Computed values

formula  symmetry  case  measured  functional  remark  formation enthalpy [eV atom⁻¹]
NaH6TeO6F  R3  -  -  PBEsol  -  -1.32
Zn3Se2S  Cmc21  -  -  MACE-MPA-0+D3(BJ) (machine-learned potential)  -  -0.74
Fe4PtNi2  R-3m  -  -  AM05  doubtful: it includes the strain energy of another functional's geometry  0.07
LuS  P6_3/mmc  -  LuS (Fm-3m): formation enthalpy = -416.6 kJ/mol (powder, 298 K, Knudsen effusion mass spectrometry with Gibbs-Duhem integration)  r2SCAN  -  -2.03
NbSn2O6  P-3m1  -  -  PBE  -  -1.72
PdCo  P3m1  -  -  PET-OMat-S (machine-learned potential)  -  0.04
FeB  Pnma  spins ferromagnetic  FeB (Pnma): formation enthalpy = -17 kcal/mol, or -0.369 eV/atom (298 K)  PW91  doubtful: it includes the strain energy of another functional's geometry  -0.33
CaGa2  R-3m  -  CaGa2 (P63/mmc): formation enthalpy = -116 kJ/mol (give or take 0.05, at 298 K, by liquid-gallium solution calorimetry)  LDA  -  -0.39
AgAlSn2O6  P4/mmm  -  -  PBE  -  -0.96
LaAlO3  P3m1  -  La2Al2O6 (R-3c): formation enthalpy = -3588 kJ/mol (298 K)  MACE-MPA-0 (machine-learned potential)  -  -2.83
BiTaS2Se2  P3m1  -  -  LDA  doubtful: it includes the strain energy of another functional's geometry  -0.44
ordered W0.5Mo0.5Te2  -  2D sheet  -  rev-vdW-DF2  -  -0.01
Ti2HfCN2  I4/mmm  -  -  SCAN  doubtful: it includes the strain energy of another functional's geometry  -1.65
Pt6SnSi2  P-62m  -  -  optB88-vdW  doubtful: it includes the strain energy of another functional's geometry  -0.35
wurtzite BeS  -  -  BeS (F-43m): formation enthalpy = -233 kJ/mol (298 K, thermochemical tables)  PBEsol  -  -1.09
Li6CdCl8  Fm-3m  -  -  PBEsol  -  -1.73
Sc8AlBN10  R-3m  -  -  PBE  -  -1.44
ZrO2  P42/nmc  -  ZrO2 (baddeleyite, P21/c): formation enthalpy = -1100.6 kJ/mol (298 K)  LDA  doubtful: it includes the strain energy of another functional's geometry  -3.82
In3AlP2As2  Pmm2  -  -  PBEsol  -  -0.26
SiC  P6_3/mmc  -  SiC (cubic, beta, F-43m): formation enthalpy = -65.3 kJ/mol (298.15 K)  LDA  doubtful: it includes the strain energy of another functional's geometry  0.52
Al2B4N3P3  Amm2  -  -  rev-vdW-DF2  -  -0.34
Pb2ScNbO6  Amm2  -  -  r2SCAN  doubtful: it includes the strain energy of another functional's geometry  -2.52
Sn2Ge2SeS  P4mm  -  -  PBEsol  doubtful: it includes the strain energy of another functional's geometry  -0.07
Ga3Al2P2Sb3  R3m  -  -  PET-OMAD-S (machine-learned potential)  -  -0.23